First-principles data

With PBE+D4, we obtain for ZnSiO3 (Cm, No. 8) (+2% biaxial strain in the (001) plane) (remark: doubtful) a harmonic mean of the directional hole effective masses of 1.456 m_e.
Calculations on ordered ZnSe0.5Te0.5 (P3m1, No. 156) with Stillinger-Weber (force field) yield an incompressibility of 78 GPa.
Calculations on MgCo4O5 (magnesium cobalt oxide) (R3m, No. 160) with rigid-ion Morse (force field) (remark: without LO-TO splitting) yield a highest-frequency Γ mode without LO–TO splitting of 666 cm⁻¹.
Calculations on ordered LaGa0.5Al0.5S3 (C2/m, No. 12) with LDA yield an average S-site bond length (2 nearest neighbors) of 2.388 Å.
With HSE06, we obtain for AlBN2 (P-6m2) a calculated direct band gap of 3.325 eV.
Calculations on BC2N (Pmm2, No. 25) (+4.5% uniaxial strain along [010]) with GW (G0W0 from PBE) yield a calculated direct band gap of 2.567 eV.
Calculations on KYTiO4 (potassium yttrium titanium oxide) (P4/nmm, No. 129) with PBEsol yield a formation energy per atom of -3.1 eV atom⁻¹.
With LDA, we obtain for Cu3Se2Te (P3m1, No. 156) (+1% biaxial strain in the (0001) plane) a density of electronic states g(E) within roughly 0.4 eV on either side of the Fermi level of 0.345 states/eV per atom.
With LDA, we obtain for rutile HfO2 (P42/mnm) (+1.5% biaxial strain in the (001) plane) a lowest optical phonon frequency at Γ (imaginary shown as negative) of 100.3 cm⁻¹.
Calculations on Ni2Cu3 (R-3m) with r2SCAN yield a density of electronic states g(E) within roughly 0.2 eV on either side of the Fermi level of 0.598 states/eV per atom and a spin polarization around the Fermi energy of -34.34 %.
Calculations on Pt2Si3 (platinum silicide) (P6_3/mmc, No. 194) (+2.4% biaxial strain in the (0001) plane) with PBEsol yield a density of electronic states g(E) within roughly 0.2 eV on either side of the Fermi level of 0.320 states/eV per atom.
With MACE-MPA-0 (machine-learned potential), we obtain for RbOs2C6 (rubidium osmium carbide) (Fd-3m, No. 227) a lowest optical phonon frequency at Γ (imaginary shown as negative) of -97.41 cm⁻¹.
Calculations on ordered Hf0.5Zr0.5SnO4 (P422, No. 89) with PET-OMat-S (machine-learned potential) yield a V/N of 11 Å3/atom.
With PBE+D3(BJ), we obtain for SiO2 (P6222) a calculated direct band gap of 5.880 eV. When SiO2 (P42/mnm) is measured, the optical gap is 8.75 eV (single crystal, 290 K, optical absorption threshold).
Calculations on the Ag-Cu-Ti compound AgCu2Ti (F-43m, No. 216) with PBE yield a V/N of 15 Å3/atom.
Calculations on ZnSnN2 (zinc tin nitride) (P3m1, No. 156) with BLYP yield a V/N of 15 Å3/atom.
Calculations on ordered InSe0.5S0.5 (Pmn2_1, No. 31) (+1.6% biaxial strain in the (001) plane, other dimensions held) with HSE06@PBE yield a calculated energy band gap of 2.0 eV.
With PBE, we obtain for 413 MAX phase Ti4AlN3 (-1.2% uniaxial strain along [11-20]) a cell length c of 23.54 Å, a volumetric mass density of 4.777 g/cm³, an average nearest-neighbour interatomic distance of 2.179 Å, a shortest Al nearest-neighbour distance of 2.834 Å, a longest Al–X distance (X = first-shell neighbor) of 2.991 Å and an average Poisson strain of 0.276 %. In experiments on unstrained Ti4AlN3 (P63/mmc), a = 2.991, c = 23.396 Å (diffraction). In experiments on unstrained Ti4AlN3 (hexagonal, P63/mmc), the density is 4.77 g/cm³ (calculated from lattice parameters).
Calculations on ordered PtCoSi0.5Ge1.5 (Pm, No. 6) with MACE-MPA-0 (machine-learned potential) yield an incompressibility of 156 GPa.
With PBEsol+D3(BJ), we obtain for Bi2Te3 (bismuth telluride) (R-3m, No. 166) a calculated direct band gap of 0.178 eV. When it is measured, the smallest direct gap is 0.18 eV.
Calculations on MnS (I-4m2) (-2.25% biaxial strain in the (001) plane, other dimensions held) with PBEsol yield a magnetic moment per atom of 0.0 μB/atom.
With HSE06, we obtain for Pb2BiTaS6 (lead bismuth tantalum sulfide) (C2/m, No. 12) a calculated direct band gap of 1.229 eV.
With SevenNet-l3i5 (machine-learned potential), we obtain for ordered TiGaSn0.5Ge0.5 (P4mm, No. 99) (+0.5% uniaxial strain along [110]) an E_strain of 0.116 meV atom⁻¹ and a σ_uniaxial (tensile > 0) of 0.403 GPa.
With vdW-DF-C09, we obtain for Sc2GaN3 (P-3m1) a lowest optical phonon frequency at Γ (imaginary shown as negative) of 126.9 cm⁻¹.